DFT results

Calculations on Al₃Mn₄Mo₂C₃ (space group C2/c) with r²SCAN yield an electronic DOS at the Fermi energy of 0.52 per eV per atom. With r2SCAN+rVV10, we obtain for Np₃CdCs₂S₈ (space group Cm) a mean atoms-in-molecules (AIM) basin volume for Cs of 39.6 Å³, a mean atoms-in-molecules (AIM) basin volume for Cd of 18.1 Å³, a mean atoms-in-molecules (AIM) basin volume for Np of 19.1 Å³ and a mean atoms-in-molecules (AIM) basin volume for S of 32.9 Å³. With r2SCAN shifted to the HSE06 gap, we obtain for Ga₂Se₂S (space group Cc) a calculated onset–gap separation (E_onset − E_gap) of 0.14 eV, a lowest photon energy with direct absorption coefficient α_dir ≥ 10 μm⁻¹ of 3.33 eV, a direct absorption coefficient at 589 nm of 0.82 per μm and a η_max of an ideal 0.5 μm thick solar cell (direct transitions only) of 17.6 %. With r²SCAN, we obtain for La₂OSe₂ (space group P2₁/c) a convex hull distance ΔE_hull of 0.0 meV/atom, a cohesive energy of 6.03 eV per atom and a calculated density of 6.05 g/cm³. Calculations on MnSr₃O₅ (space group I4/mcm) with r2SCAN+U yield a ΔE_f of -2.68 eV per atom. With r²SCAN, we obtain for AuCu₃Ba₂ (space group Fmmm) an ε′(633 nm) of -3.9 and an ε_2 at 633 nm of 13. With r2SCAN+U, we obtain for MoGdCa₂O₆ (space group P2₁/c) a shortest Mo–O bond length of 1.91 Å, a shortest Gd–O bond length of 2.26 Å and a shortest Ca–O bond length of 2.30 Å. With r²SCAN, we obtain for fergusonite NbHoO₄ (remark: 4f levels left out) a calculated band gap of 4.14 eV. As measured, it has a band gap of 4.93 eV (monoclinic fergusonite, powder, UV-vis diffuse reflectance). Calculations on InPd₉La₂ (space group Cmmm) with r²SCAN yield an EFG V_zz (La) of 11.9 ×10²¹ V/m², an EFG asymmetry parameter η at the La site of 0.07, a La NQCC (absolute value) of 59.3 MHz, a highest NQR transition frequency for La of 12.7 MHz, an EFG V_zz (In) of 16.1 ×10²¹ V/m² and an EFG asymmetry parameter η at the In site of 0.89. With r2SCAN+U, we obtain for Ti₃V₂SbP₆O₂₄ (space group R3) an unsigned on-site spin magnetic moment (V, w/ SOC) of 2.31 μB and a net spin magnetic moment including spin–orbit interaction of 5.00 μB per formula unit. Calculations on Ir5ZnAl4 (space group P4/mmm) with r²SCAN (remark: metallic, and in good metals electrons carry most of the heat) yield a κ_el at 300 K from the Wiedemann–Franz relation of 280 W/mK, a Pugh ratio (K/G) of 1.81, a longitudinal elastic wave velocity (v_l) of 5.53 km/s, a transverse sound velocity of 3.12 km/s, a mean sound velocity v_m of 3.47 km/s, a Debye temperature T_D of 435 K and a minimum lattice thermal conductivity of 1.2 W/mK. Calculations on CaIr(BO3)2 (space group R-3) with r²SCAN yield a bandgap pressure coefficient α_P of -2.3 meV/GPa, a calculated band-gap deformation potential dE_g/d ln V of 0.31 eV, a calculated rate of change of the minimum vertical gap with the natural logarithm of volume of 0.03 eV, a relative change in magnetic moment per unit volumetric strain, (dM/M)/(dV/V) of 0.29 and an incompressibility K of 132 GPa.